First-principles data

Al2Te2BrI (P1) / vdW-DF3-opt1 / mean atomic volume: 35 Å³ per atom
Nb3Rh (Pm-3n), -1% biaxial strain in the (111) plane / MS1 / density of states within about 0.2 eV of the Fermi energy: 0.685 states/eV per atom / ΔE vs. the undeformed cell: 3.453 meV/atom / half-trace of the in-plane stress tensor (compression negative): -3.030 GPa
RhNiMg2 (P4/mmm) / HSE06 / mean atomic volume: 14 Å³ per atom
α-PtO2 (P63mc), +2% (0001) biaxial strain / GW (G0W0@r2SCAN) / computed band gap: 2.5 eV [expt.: PtO2 (P-3m1): band gap = 1.3 eV (film, optical)]
Zr2Ti2PbSn (I4mm) / PBEsol / bulk modulus K: 115 GPa
HfNbCSb (P63mc) / r2SCAN+rVV10 / formation energy: -0.7 eV per atom
TiCr5Se6 (P-31m) / r2SCAN (remark: doubtful) / density of states within about 0.4 eV of the Fermi energy: 0.612 states/eV per atom / near-E_F spin polarization: 23.71 % / maximum phonon frequency at Γ (simulation cell): 245.0 cm⁻¹ / maximum site-projected spin moment: 3.760 μ_B
KLiZnO2 (P3m1) / r2SCAN / conduction-band effective mass: 0.34 m0
ordered Mo0.5W0.5S3 (C2/m) / HISS / bulk modulus K: 93 GPa
Zr4PdPtSi4 (C2/m) / BEEF-vdW / mean atomic volume: 17 Å³ per atom
MgRh5 (R32), at 12 GPa / HISS / computed band gap: 0.0 eV
Mo3Ir (Pm-3n), at 5 GPa / HSE06 / mean atomic volume: 15 Å³ per atom
Ga4PAsSb2 (R3m), P = 4.5 GPa / r2SCAN+rVV10 / density of states within about 0.2 eV of the Fermi energy: 0.015 states/eV per atom
HgInSe (P-6m2) / TPSS (remark: doubtful: the gap is so narrow that the bands may be inverted) / conduction-band effective mass: 0.55 m0
CaLa2TiO6 (R-3) / PBEsol+U / computed band gap: 3.6 eV
Au3TaSe4 (P-43m) / PET-MAD-S 1.6 (machine-learned potential) / formation energy: -0.4 eV per atom
Mg4Ag3In (P4/mmm) / r2SCAN+D3(BJ) / mean atomic volume: 19 Å³ per atom
Zn6SnO8 (Fm-3m) / LDA+U / conduction-band effective mass: 0.21 m0
InAl4N3As2 (I-4m2) / HSE06 / bulk modulus K: 129 GPa
YScInN3 (P3m1) / PBEsol on HSE06 bands + spin-orbit coupling / 300 K ab-plane hole mobility μ_h: 110.7 cm2/V·s / μ_h,c (300 K): 139.7 cm2/V·s / in-plane averaged hole mobility μ_h (strained plane, T = 300 K): 110.7 cm2/V·s / component of the hole mobility tensor normal to the strained plane at 300 K: 139.7 cm2/V·s
NbVPd2 (P4/mmm) / MACE-MPA-0 (machine-learned potential) / formation energy: -0.2 eV per atom
InCu3O2 (R-3m) / PBEsol / a-axis lattice constant: 5.733 Å / density: 6.069 g cm⁻³ / mean distance to the closest neighbouring atom: 1.936 Å
AgAuZnCl4 (I-4) / HSE06 / computed band gap: 3.0 eV
ZrSb2 (I4/mcm) / vdW-DF-C09 / formation energy: -0.6 eV per atom